r2SCAN+rVV10 predicts that a cell of 16 MgO formula units in the NaCl structure with 2 Be substituting for Mg (one quasi-random cell, (001) film at 0% biaxial strain, space group Cm) (remark: not checked against measurements) has a strain energy relative to the stress-free cell of 0.0 meV per formula unit and a mean in-plane stress (positive if tensile) of 0.0 GPa. transition-state theory on ωB97M(2)//PBE0-D3(BJ) gives the gas-phase reaction In(vinyl)3 → InH(vinyl)2 + C2H2 (remark: not checked against measurements) a log10 of the high-pressure rate constant in s⁻¹ (200 °C) of -10.7, a log10 of the high-pressure rate constant in s⁻¹ (300 °C) of -6.2 and a log10 of the high-pressure rate constant in s⁻¹ (400 °C) of -3.0. HSE06 on r2SCAN geometries predicts that a Ga atom (bonded to 5 O; 3.61 Å from the defect) at an O vacancy holding one H (charge +1; as H on metal; the missing O was bonded to 2 In and 1 Ga; nearest metals Ga at 1.7 Å, In at 2.1 Å, In at 3.3 Å, In at 3.5 Å and Ga at 3.6 Å) in amorphous In-Ga-Zn oxide (In:Ga:Zn = 2:3:1) (remark: such values missed their lab check; a learned potential made the glass) has a quadrupole coupling C_Q of ⁷¹Ga of 22.1 MHz. r2SCAN+rVV10 predicts that the 180° domain wall on the (10-10) plane in wurtzite Al0.667Lu0.333N (inversion boundary IDB* with zigzag structure, one sample of random alloy disorder on 216 sites) has a lattice constant a (of a single domain) of 3.316 Å and a lattice constant c (of a single domain) of 5.093 Å. r²SCAN predicts that the fcc-Cu Σ9 ATGB with boundary planes (771) and (-5-57) and rotation axis [1-10] (remark: a lower structure may exist; may depend on the cell's size) has a shortest Cu-Cu distance of 2.34 Å. r2SCAN+rVV10 predicts that the band of the skeletal bend at N bonded to two C, Hf and Ru (mixed with the rock of CH3 bonded to N; the higher in wavenumber of 2 such; 2 modes per cell) at the reacting site after the step Hf(NMe2)4 → Hf(NMe2)3* + NMe2* on bare Ru(0001) surface (cell covering 1.0 square nanometres) (remark: such values missed their lab check in r2SCAN+rVV10; the product may have lower forms) has a harmonic wavenumber of the band's lowest mode of 518 cm-1 and a harmonic wavenumber of the band's highest mode of 526 cm-1. optB86b-vdW gives a bilayer of α-In2Se3 (fourfold side down) on α-In2Se3 (fourfold side up) in AcBbA BaAcB stacking (bottom-up stacking notation, uppercase anions) (remark: not checked against measurements) an interlayer shear mode of rigid layers of 11.0 cm-1 and an interlayer breathing mode of rigid layers of 21.6 cm-1. DD-PBE0 predicts that substitutional N at the O site in a-InGaZnO with In:Ga:Zn = 1:1:4 (O site with d(O–Ga) = 1.82 Å and d(O–Zn) = 1.89, 1.92 Å in the defect-free cell) (remark: a learned potential made the glass; not checked against measurements, and a related check on crystals missed; a single hole may be bound too weakly; one site in one model) has an effective correlation energy U of 1.93 eV. transition-state theory on r2SCAN+rVV10 predicts that the reaction MoO2Cl2 → MoO2Cl* + Cl* at a full inhibitor layer of butanethiol (bound by BuSH → C4H9* + S* + ½ H2; 2.7 per nm²), less one molecule per cell, on bare W(110) surface (1.48 nm² slab cell, gas phase at 10 Pa) (remark: not checked against measurements; an upper limit; with estimated vibrations) has a log10 of the net rate per site in s⁻¹, ignoring competing reactions (250 °C) of 4.2, a log10 of the net rate per site in s⁻¹, ignoring competing reactions (400 °C) of 4.2 and a log10 of the net rate per site in s⁻¹, ignoring competing reactions (550 °C) of 4.1. scalar-relativistic r2SCAN gives an isolated pair of neutral Se and Ru atoms (lowest electronic state found) an energy of the next electron configuration found above the lowest (0.3 Å apart) of 0.16 eV, an energy of the next electron configuration found above the lowest (0.5 Å apart) of 0.18 eV, an energy of the next electron configuration found above the lowest (0.6 Å apart) of 0.88 eV, an energy of the next electron configuration found above the lowest (0.7 Å apart) of 0.87 eV, an energy of the next electron configuration found above the lowest (0.8 Å apart) of 0.62 eV and an energy of the next electron configuration found above the lowest (0.9 Å apart) of 0.39 eV. transition-state theory on HSE06-D3(BJ)//r2SCAN+rVV10 predicts that the reaction OH* + OctSH → C8H17S* + H2O (OctSH = 1-octanethiol) on a-SiO2 with a surface OH coverage of 4.1 per nm² (2.90 nm² slab cell, gas phase at 10 Pa) (remark: r2SCAN+rVV10 missed its lab check on sticking probabilities; one patch of a glass that a learned potential made; the slab has a lower form) has a log10 of the net rate per site in s⁻¹, ignoring competing reactions (150 °C) of -11.1, a log10 of the net rate per site in s⁻¹, ignoring competing reactions (250 °C) of -9.6, a log10 of the net rate per site in s⁻¹, ignoring competing reactions (350 °C) of -8.6 and a log10 of the net rate per site in s⁻¹, ignoring competing reactions (450 °C) of -7.8. ωB97M-V/SMD//B3LYP-D4 with 12 explicit outer waters predicts that the reaction [Cu(H2O)4]⁺ + C3H10N2 ⇌ [Cu(C3H10N2)(H2O)]⁺ + 3 H2O in water (ligand, in any protonation state: 1,3-diaminopropane) (remark: this method missed its lab check; the method's mean absolute error on like measurements is 1.8 log units) has a log10 of the binding constant at 25 °C of 7.2 and a standard Gibbs energy of reaction at 25 °C of -40.8 kJ/mol. transition-state theory on HSE06-D3(BJ)//r2SCAN+rVV10 gives the ligand transfer O* + NbCl5 → O-NbCl4* + Cl*, which hands Cl to a top Hf atom (originally bonded to 6 O) on bare monoclinic HfO2(-111) (1.31 nm² cell) (remark: not checked against measurements; a higher saddle may lie on the way) a log10 of the rate constant of crossing the barrier in s⁻¹ (from the adsorbed state, 150 °C) of 8.1, a log10 of the rate constant of crossing the barrier in s⁻¹ (from the adsorbed state, 250 °C) of 8.9 and a log10 of the rate constant of crossing the barrier in s⁻¹ (from the adsorbed state, 350 °C) of 9.5. r²SCAN predicts that a Ga atom (neighbours O at 1.82, 1.87, 1.92 and 2.06 Å; H at 1.71 Å; nearest metal Zn at 2.92 Å; 1.71 Å from the defect) at interstitial H (charge -1; as H on metal; nearest metals Ga at 1.7 Å, Zn at 1.8 Å, Ga at 2.2 Å, Ga at 2.6 Å and In at 3.5 Å) in amorphous InGaZnO_x (In/Ga/Zn molar ratio 1/3/6) (remark: not checked against measurements; a learned potential made the glass; usually not the lowest form at this charge; without the cell's charged background, about 0.2 eV higher per unit of positive charge; with the core hole its sign may differ) has an initial-state Ga 1s binding-energy shift (relative to its element's mean in the defect-free film) of -0.19 eV and an initial-state Ga 1s binding-energy shift (relative to the same atom without the defect) of -0.14 eV. ωB97M-V/C-PCM//B3LYP-D4 gives Si–O bond cleavage in Si(OH)2F-OSi(OH)3 (a cluster model of SiO2) by aqueous NH2OH attacking through its O atom (extra explicit waters: 3, etchant: 1 M, mechanism: associative) (remark: this method missed its lab check) a Gibbs energy barrier at 25 °C (largest rise from the reactants or any minimum reached first) of 75.7 kJ/mol and a log10 of the Eyring rate per bond in s⁻¹ (25 °C, 1 mol/L of etchant) of -0.5. HSE06 on r2SCAN geometries predicts that interstitial Li in amorphous Zr2Al2O7 (most stable site in each amorphous cell, cell-averaged) (remark: not checked against measurements; a learned potential made the glass; charge or spin leaves the guest in some cells) has a transition level above valence band (+1/0) of 4.53 eV. r2SCAN + SOC + Boltzmann transport with a constant mean free path gives PPd5Sn (P4/mmm, No. 123) (cell and coordinates from the r²SCAN meta-GGA) (remark: not checked against measurements) a transverse orbital magnetoresistance Δρ/ρ (averaged over three axes, with field times mean free path at 100 T nm) of 0.83 %, a transverse orbital magnetoresistance Δρ/ρ (averaged over three axes, with field times mean free path at 1000 T nm) of 34 %, a longitudinal orbital magnetoresistance Δρ/ρ (averaged over three axes, with field times mean free path at 100 T nm) of 0.54 % and a longitudinal orbital magnetoresistance Δρ/ρ (averaged over three axes, with field times mean free path at 1000 T nm) of 17 %. DLPNO-CCSD(T)/CBS//B3LYP-D4 plus ωB97M-V/SMD solvation predicts that the aqueous cleavage of the Ge-Ge bond of GeH3-GeH3 (a cluster model of germanium) by F⁻ (adduct-free direct pathway, 1 M etchant, 3 added explicit waters) (remark: this method missed its lab check; ωB97M-V's barriers for Ge and SiGe are far above those from measured etch rates) has a Gibbs energy barrier at 25 °C (largest rise from the reactants or any minimum reached first) of 167.1 kJ/mol and a log10 of the Eyring rate per bond in s⁻¹ (25 °C, 1 mol/L of etchant) of -16.5. r²SCAN predicts that a Ga atom (neighbours O at 1.86, 1.92, 1.92, 2.04 and 2.13 Å; nearest metal Zn at 3.02 Å; 4.85 Å from the defect) at an O vacancy (charge +1; the missing O was bonded to 3 Ga; nearest metals Ga at 1.6 Å, Ga at 2.7 Å, Ga at 2.8 Å, Ga at 3.1 Å and Ga at 3.4 Å) in a-Ga-Zn-O (cation ratio Ga:Zn = 5:1) (remark: a learned potential made the glass; this form is never the stable one in HSE06) has a net s spin on the atom (in its PAW sphere) of 0.004 electrons, a net p spin on the atom (in its PAW sphere) of 0.002 electrons and a net d spin on the atom (in its PAW sphere) of 0.001 electrons. transition-state theory on rev-vdW-DF2//r2SCAN+rVV10 predicts that the reaction O-H* + Ru(EtCp)(NC4H4) → O-Ru(NC4H4)* + EtCpH (Ru(EtCp)(NC4H4) = (ethylcyclopentadienyl)(pyrrolyl)ruthenium) on TiN(111) with a full monolayer of O at the next-layer N lattice sites and 1/3 ML H bonded to O (0.93 nm² slab cell, gas phase at 10 Pa) (remark: this method missed its lab check on sticking probabilities; the path was followed in a higher electronic state; with estimated vibrations) has a log10 of the net rate per site in s⁻¹, ignoring competing reactions (150 °C) of -15.9, a log10 of the net rate per site in s⁻¹, ignoring competing reactions (250 °C) of -13.1, a log10 of the net rate per site in s⁻¹, ignoring competing reactions (350 °C) of -11.1 and a log10 of the net rate per site in s⁻¹, ignoring competing reactions (450 °C) of -9.7. r2SCAN-D4//ωB97X-D3(BJ) gives the reaction Mn(CO)(g) → Mn(g) + CO(g) (remark: not checked against measurements) a bond dissociation energy at 0 K of 0.00 eV. GGA-PBEsol predicts that Pca2₁ ZrO2 with 3.12% Ca on cation sites, compensated by vacancies on 1.56% of O sites (film orientation (111), biaxial strain 0%, one Zr31CaO63 SQS, switching path: uniform, via Pbcm, oxygen through the cation planes) (remark: the same calculation in r2SCAN+rVV10 missed its lab check; real films switch at far lower fields) has an intrinsic coercive field from the path's steepest slope (forward) of 16.2 MV/cm and an intrinsic coercive field from the path's steepest slope (backward) of 15.0 MV/cm. CCSD(T)//ωB97X-D3(BJ) predicts that the gas-phase dissociative ionization e⁻ + CH2NMe2 → MeN=CH2⁺ + CH3 + 2 e⁻ (parent molecule: dimethylaminomethyl radical) (remark: not checked against measurements) has a thermochemical threshold energy at 0 K of 9.87 eV. r²SCAN predicts that tungsten aluminum boride MAB phase (with b the longest axis and c the shortest) has a lattice constant a of 3.203 Å, a lattice constant b of 13.911 Å and a lattice constant c of 3.106 Å. As measured, it has a = 3.202, b = 13.906, c = 3.102 Å (single crystal, 293 K, single-crystal diffraction, on the paper's own axes).